With DFT (r2SCAN), we obtain for zinc(II) selenide (I4/m, #87) a volume of 27.0 Å³ per atom. As measured, ZnSe (F-43m) has a volume of 22.76 Å³/atom (diffraction).